Calculated properties

When LiCa3OsO6 (space group R-3c) is calculated with HSE06 with independent particles, at long wavelengths, the long-wavelength birefringence in the independent-particle approximation with HSE06 bands is 0.019 and the independent-particle refractive index n(λ → ∞) from the HSE06 band structure is 2.03.
We ran GW (G0W0@r²SCAN) on TiPN3 (space group C2/c) and found that its theoretical energy band gap is 1.6 eV.
When the (100) surface of CaNi5Si2 (space group Immm) (no spin) is calculated with DFT (r2SCAN), the E_vac − EF is 4.0 eV.
When zinc-blende MgTe is calculated with DD-RSH-CAM with spin-orbit coupling, the offset of the lowest direct gap above the band gap calculated with DD-RSH-CAM is 0.00 eV.
When Na2AgSb (space group Cmcm) is calculated with strained cells' levels (r²SCAN, without spin-orbit coupling), the electron DP constant is 1.7 eV.
When Y6MgRh2 (space group Immm) is calculated with DFT (r2SCAN), the current spin polarization P (majority minus minority) is 0.00 %, the smallest principal plasma frequency is 1.16 eV, the maximum plasma frequency over all directions is 1.98 eV, the bulk resistivity times mean free path, ρ0λ is 34.7 10⁻¹⁶ Ω m², the best-axis ρλ product is 22.9 10⁻¹⁶ Ω m² and the (ρλ)_max (worst axis) is 58.6 10⁻¹⁶ Ω m².
When Sr3P2 (space group I-42d) is calculated with hybrid DFT (HSE06), the theoretical energy band gap is 0.6 eV.
We ran Boltzmann equation in r²SCAN on PbHg2O4 (space group Pbam) (temperature: 300) (remark: without scattering by electrons) and found that its lattice thermal conductivity (κxx + κyy + κzz)/3 at 300 K (r2SCAN, BTE) is 1.96 W/(m·K), its lattice thermal conductivity along the least conductive direction at 300 K (r2SCAN) is 1.56 W/(m·K) and its κL,max/κL,min (r2SCAN, 300 K) is 1.74.
We ran r²SCAN+rVV10 on ZrSi2-type HfGe2 and found that its bulk modulus B is 125 GPa.
We ran DFT (r2SCAN) on Sr5P8 (space group C2/m) and found that its average volume per atom is 26 Å3/atom.
Experimentally, Ba3(PO4)2 (R-3m) has a volume of 14.54 Å³/atom (diffraction). When palmierite-type Ba3(PO4)2 is calculated with r²SCAN+rVV10, the average volume per atom is 14 Å3/atom.
In the lab, Er3GaS6 (Cmc21) shows a density of 5.83 g/cm³ (orthorhombic, X-ray density). When Er3GaS6 (space group Cmc21) is calculated with DFT (r2SCAN), the volumetric mass density is 5.71 g/cm³ and the E_compound − E_competing phases is 0 meV/atom.
When the (001) surface of Gd2ICl5 (space group Pm) is calculated with DFT (r2SCAN), the surface energy is 0.0 J/m2.
We ran DFT (r2SCAN) on the (100) surface of Sm2MgSe4 (space group Fd-3m) and found that its surface energy is 0.5 J/m2.
We ran hybrid DFT (HSE06) on SrGaTaO5 (space group C2/c) (temperature: 300) and found that its lattice part of the thermal conductivity parallel to c at 300 K (Boltzmann transport theory, HSE06 hybrid DFT) is 4.64 W/(m·K).
When Li3BiO4 (space group Pmn21) is calculated with DFT (r2SCAN), the rigidity modulus is 29 GPa and the Young modulus is 75 GPa.
We ran DFT (r2SCAN) on a (310)-oriented surface of Sc3ZrN3 (space group I-43m) and found that its E_vac − EF is 2.7 eV.
We ran DFT (r2SCAN) on HfTa3C4 (space group R-3m) and found that its formation enthalpy is -0.8 eV per atom.
When Li2SrSiTe4 (space group I-42m) is calculated with DFT (r2SCAN), the lattice thermal conductivity along the most conductive direction at 300 K (BTE, r2SCAN) is 1.44 W/(m·K).
When β-ThNi2P2 is calculated with r²SCAN+rVV10, the magnetization M is 0.0 μB/atom.
Measurements on ZnAs2 (P21/c) find a density of 5.08 g/cm³. We ran DFT (r2SCAN) on monoclinic ZnAs2 and found that its volumetric mass density is 5.12 g/cm³, its E_compound − E_competing phases is -91 meV/atom and its cohesive energy Ec is 2.63 eV per atom.
We ran DFT (PBEsol) on the (211) surface of ScNi (space group Pm-3m) (no spin) and found that its E_vac − EF is 3.3 eV.
When Cu2CdSiSe3S (space group Cm) is calculated with r²SCAN+rVV10, the formation enthalpy is -0.5 eV per atom.
We ran DFT (r2SCAN) on ScTl (space group P4/mmm) and found that its rigidity modulus is 32 GPa and its Young modulus is 83 GPa.
When SrMg3GeN4 (space group I41/a) is calculated with hybrid DFT (HSE06), the theoretical energy band gap is 3.5 eV.
We ran Boltzmann equation in r²SCAN on Zn3Al2S6 (space group R3) (temperature: 300, grain: 1) and found that its lattice thermal conductivity (κxx + κyy + κzz)/3 at 300 K (r2SCAN, BTE) is 11.23 W/(m·K), its worst-direction phonon thermal conductivity kph at 300 K (Boltzmann transport, r2SCAN) is 10.64 W/(m·K), its r2SCAN Boltzmann-transport lattice thermal conductivity anisotropy (highest/lowest direction) at 300 K is 1.08, its mean relative phonon linewidth at 300 K (BTE, r2SCAN) is 1.22 %, its fraction of the phonon thermal conductivity carried by interband tunneling at 300 K (r2SCAN BTE) is 1.11 % and its orientationally averaged lattice thermal conductivity κ_lat for 1 nm grains at 300 K from the Boltzmann transport equation with r2SCAN is 0.493 W/(m·K).
When Tb2SbN (space group P4/nmm) is calculated with r²SCAN+rVV10, the bulk modulus B is 85 GPa.
We ran DFT (r2SCAN) on a (510)-oriented surface of Hf5O2 (space group C2/c) and found that its E_vac − EF is 3.9 eV.
We ran Meep, on r²SCAN on Hf4CN (space group I41md) and found that its polarization extinction ratio (PER) of the wire grid at 365 nm is 21.6 dB and its wire-grid polarizer transmittance at 365 nm is 67 %.
We ran r²SCAN+rVV10 on the (111) surface of TlSeS (space group C2) (remark: may be polar) and found that its surface energy is 0.3 J/m2.
We ran HSE06, harmonic on Cr6O11 (space group P-1) and found that its HSE06 zero-point energy is 80.4 meV/atom, its lowest phonon frequency at cell-doubling wavevectors (HSE06, negative if imaginary) is 77 1/cm, its phonon ω_max (HSE06) is 774 1/cm, its per-axis RMS thermal displacement of O atoms at 0 K from HSE06 is 0.0501 Å, its O mean force constant ⟨F⟩ from HSE06 is 249 N/m and its per-axis RMS thermal displacement of O atoms at 298 K from HSE06 is 0.064 Å.
When CdGe2O5 (space group P-1) is calculated with DFT (r2SCAN), the average volume per atom is 11 Å3/atom.